Calculated properties

Fe2SrP4O14 (P-1) ((001) biaxial strain, ε = -3%) was studied in vdW-DF-cx (remark: not the ground state), where its magnetic moment equals 0.48 μB/atom.

wurtzite AlP (ε_[1-100] = -1%, uniaxial) was studied in GW (G0W0 from PBE), where its calculated smallest direct gap equals 3.342 eV. Measurements on unstrained AlP (F-43m) find a smallest direct gap of 3.62 eV (experimental value from Madelung's handbook).

Within r2SCAN meta-GGA, GeSi3O8 (P-4m2) (remark: doubtful) is found to have a hole mass (harmonic mean over directions) of 1.824 m_e.

Within DFT-LDA, In3Ga2Al2P7 (R3m) (-1.2% biaxial strain in the (10-10) plane) is found to have a strain normal to the (10-10) plane of 0.886 %.

Within DFT (PBEsol), Ag3NaI4 (P-43m) ((001) biaxial strain, ε = -1.5%) is found to have a calculated band gap of 1.66 eV.

TiCoRuSi6 (I4mm) was studied in DFT (PBEsol), where its volume equals 14.4 Å³/atom.

Within vdW-DF2, PbHgSe2 (P4/mmm) is found to have an elastic constant C13 of 20.32 GPa, an elastic constant C33 of 75.36 GPa, an elastic constant C44 of 11.55 GPa, a Poisson's ratio (Hill average) of 0.309, a longitudinal speed of sound in a polycrystal of 2.830 km/s and a transverse speed of sound in a polycrystal of 1.487 km/s.

Cu5F3Cl2 (R-3m) (at 3 GPa) was studied in r2SCAN meta-GGA, where its volume equals 12.5 Å³/atom.

Ti2HfN3 (Immm) was studied in DFT (PBE), where its calculated band gap equals 0.00 eV.

Al2Co3Ni3 (P-6m2) was studied in revPBE, where its density of states within about 0.2 eV of the Fermi level equals 1.142 states/eV per atom, its spin polarisation near the Fermi level equals -74.50 % and its largest spin moment on one atom equals 1.281 μB.

Within PET-MAD-S 1.6 (machine-learned potential), NbTa2TiC4 (C2/m) (remark: without LO-TO splitting) is found to have a highest zone-center phonon of 670 cm-1.

NbLiCl6 (R-3) (-2.4% strain along the [0001] axis, no transverse cell relaxation) was studied in DFT (PBEsol), where its mean distance to the nearest neighbour equals 2.371 Å, its shortest distance from Nb to its first shell of neighbours equals 2.349 Å and its longest distance from Nb to its first shell of neighbours equals 2.349 Å.